Task: estimate the r2SCAN result for TiRhGa (space group P-62m).
Answer: calculated energy gap 0.00 eV

Task: estimate the r2SCAN+rVV10 result for ILuTe (space group P3m1, trigonal).
Answer: calculated energy gap 2.12 eV

Task: estimate the r2SCAN result for Al₅Y (space group P6₃22, hexagonal).
Answer: calculated energy gap 0.00 eV

Q: What does HSE06 give for ordered PbSe₀.₅S₀.₅ (space group R3̄m, rhombohedral)?
A: The calculated energy gap is 0.76 eV.
In the lab, PbSe0.5S0.5 (alloy, Fm-3m) shows a band gap of 0.33 eV (300 K).

Q: What does HSE06 give for AgCeNSe (space group P4/nmm, tetragonal)?
A: The calculated energy gap is 1.58 eV.

Task: estimate the HSE06 result for AlCa₃Na₃P₄ (space group P6₃mc, hexagonal).
Answer: calculated energy gap 1.91 eV

Q: What does r2SCAN give for Au₈Ga₂Mg (space group P1̄, triclinic)?
A: The calculated energy gap is 0.00 eV.

Task: estimate the HSE06 result for BCdF₅ (space group C2/c, monoclinic).
Answer: calculated energy gap 6.67 eV

Q: What does HSE06 give for Gd4Si3S12 (space group R3c)?
A: The calculated energy gap is 3.08 eV.

Task: estimate the HSE06 result for Sr3Mn2ZrO9 (space group P-3m1).
Answer: calculated energy gap 3.13 eV

Task: estimate the HSE06 result for SeTiZr (space group P4/nmm, tetragonal).
Answer: calculated energy gap 0.00 eV

Task: estimate the HSE06 result for O₃PRb₃S (space group R3c, rhombohedral).
Answer: calculated energy gap 4.67 eV

Task: estimate the r2SCAN result for Mg₉Pd₂Y (space group I4₁/amd, tetragonal).
Answer: calculated energy gap 0.00 eV

Task: estimate the HSE06 result for Cr₃O₉Sc (space group Cc, monoclinic).
Answer: calculated energy gap 2.27 eV

Task: estimate the r2SCAN+rVV10 result for C₇H₄O₂SZn (space group C2/c, monoclinic).
Answer: calculated energy gap 2.93 eV

Q: What does HSE06 give for CsH₆IrK₂ (space group Fm3̄m, cubic)?
A: The calculated energy gap is 4.72 eV.